| Formula | Symmetry | System | measured | Functional | Volume [Å³/atom] |
|---|---|---|---|---|---|
| dihafnium sulfide (Hf<sub>2</sub>S) | #194 | (10-10) biaxial strain, ε = -1.2% | - | HSE12s+SOC | 19.1 |
| zinc sulfide (ZnS) | #156 | (10-10) biaxial strain, ε = -0.5% | unstrained ZnS (8-layer polytype, P63mc): volume 19.71 Å³/atom (diffraction) | DFT (PBEsol) | 19.1 |